DFT results

## HfTeSe4 [C2/m]
r2SCAN+D3(BJ) results
average volume per atom: 26.6 Å³/atom

## Ag2Ir5 [I4/mmm]
HSE06 results
average volume per atom: 14.9 Å³/atom

## FeNi4Zn3 [P4/mmm], (001) in-plane biaxial strain of -1%
GGA-PBEsol results
average volume per atom: 11.3 Å³/atom

## GeSi4C [Imm2], uniaxially strained by +2.4% along [010]
r²SCAN results
average volume per atom: 17.2 Å³/atom

## NbPt3 [Pm-3m], -0.75% uniaxial strain along [001]
MACE-MPA-0 (machine-learned potential) results
average volume per atom: 16.0 Å³/atom
experimental value: unstrained NbPt3 (P21/m): volume 15.35 Å³/atom (diffraction)

## Pt3IrGe4 [C2/m]
r²SCAN results
average volume per atom: 16.6 Å³/atom

## IrRhPb4 [P4/mmm]
SCAN results
average volume per atom: 23.6 Å³/atom

## W3Ti2Si2C7 [R3m], under 3 GPa
r²SCAN results
average volume per atom: 12.1 Å³/atom